Computed values

* Cu2CdSnTe4 (I-42m, no. 121), Ta_Cu, 1 out of 8: r²SCAN (remark: doubtful) substitution energy 2.15 eV
* BaBi4O6Cl2 (I4/mmm, no. 139), V_O^{0} (next to 4 Bi), supercell size: 26 atoms, reference: pure elements: rVV10 defect formation energy 3.87 eV
* MgCd2STe2 (010) surface (Imm2, no. 44), d_slab = 6.6 Å: HSE surface energy 0.28 J/m²
* Hf2Zr2Al3 (Cmmm, no. 65), Hf_Al^{0} (site 1 of 2), simulation box of 28 atoms: r²SCAN density of states within about 0.4 eV of the Fermi level 0.665 states/eV per atom
* BaIrO3 (P63mc, no. 186): MACE-MPA-0 (machine-learned potential) volume 15.2 Å³ per atom [lab value: BaIrO3 (Pm-3m): volume = 13.79 Å³/atom (diffraction)]
* Ca3Sn (P63/mmc, no. 194): GGA-PBEsol density of states within about 0.4 eV of the Fermi level 0.439 states/eV per atom
* NaScBi2O6 (R3), Te substituting for Bi (site 1 of 2), 1 in 8: r²SCAN lattice constant a 5.593 Å, lattice constant c 15.53 Å, mean distance from the doped site to its 6 nearest neighbours 1.955 Å, change in volume per atom -0.103 %
* VNiGe (P21/m), (001) surface, 6.7 Å film: LDA density of states within about 0.2 eV of the Fermi level 0.679 states/eV per atom
* MnPO4 (Pnma), Ti substituting for Mn, 25% Ti: PBEsol+DMFT (remark: not the ground state) largest lasting moment of a d shell in the paramagnet 4.802 μB, largest instantaneous moment of a d shell 4.822 μB
* K4MnBr6 (R-3c, no. 167), V_Mn^{0}, simulation box of 44 atoms: LDA net spin moment of the cell 13 μB, largest spin moment on one atom 4.729 μB
* Fe5CoNi4 (P4/m), (110) surface, 7.9 Å film: r²SCAN+rVV10 (remark: doubtful: it includes the strain energy of another functional's geometry) surface energy 2.98 J/m²
* Ir2AuZn3 (P4/mmm, no. 123): PET-MAD-S 1.6 (machine-learned potential) (remark: without LO-TO splitting) top optical phonon 216 cm⁻¹
* Ti5FeN6 (C2/m), (010) surface, 8.9 Å film: HSE12s (remark: not the ground state) net moment 0.27 μB per atom
* Sc3Zr (P63/mmc, no. 194): r²SCAN+D3(BJ)-ATM energy of formation 0.00 eV per atom
* SrMoO4 (Cmcm): SevenNet-l3i5 (machine-learned potential) volume 17.3 Å³ per atom [lab value: SrMoO4 (I41/a): volume = 14.64 Å³/atom (298 K, diffraction)]
* VCu2 (Cmcm, no. 63): PET-OMat-S (machine-learned potential) shear modulus (Hill average) 45.40 GPa, Young's modulus (Hill average) 122.5 GPa, highest zone-centre vibration of the computed cell 254.5 cm⁻¹, Poisson's ratio (Hill average) 0.349, longitudinal speed of sound in a polycrystal 4.971 km/s, transverse speed of sound in a polycrystal 2.392 km/s
* MgPdGa (P-62m), (10-10) surface, 21.3 Å film: r²SCAN+SOC density of states within about 0.2 eV of the Fermi level 0.326 states/eV per atom
* Nb2VGe6 (C222, no. 21): WC density of states within about 0.4 eV of the Fermi level 0.418 states/eV per atom
* HfCoAs (Pnma, no. 62), V_Co^{0}, supercell size: 24 atoms, reference: pure elements: HSE (remark: doubtful: it includes the strain energy of another functional's geometry) defect formation energy 0.46 eV
* YSc4InN6 (Pm, no. 6), V_Sc^{0} (site 4 of 4), simulation box of 24 atoms: GGA-PBEsol (remark: doubtful) net spin moment of the cell 0.313 μB, largest spin moment on one atom 0.201 μB
* Na2PdS2 (Cmc21, no. 36), Pb_Na (7-fold site), 1 out of 12: r²SCAN lattice constant a 3.572 Å, lattice constant b 10.35 Å, lattice constant c 11.01 Å, mean distance from the doped site to its 7 nearest neighbours 2.985 Å, change in volume per atom 2.042 %
* Heusler MgNi2In (110) surface, d_slab = 6.5 Å: GGA-PBEsol calculated band gap 0.00 eV
* Zr2SO3I4 (P1): LDA (remark: doubtful: it includes the strain energy of another functional's geometry) energy of mixing from ZrS2I2 and ZrO2I2 in the P-1 structure -30.77 meV/atom
* InGa4Te7 (Pmn21, no. 31), Ga_Te^{0} (site 4 of 4), supercell size: 24 atoms, reference: pure elements: PBEsol+D3(BJ) (remark: doubtful: it includes the strain energy of another functional's geometry) defect formation energy 0.96 eV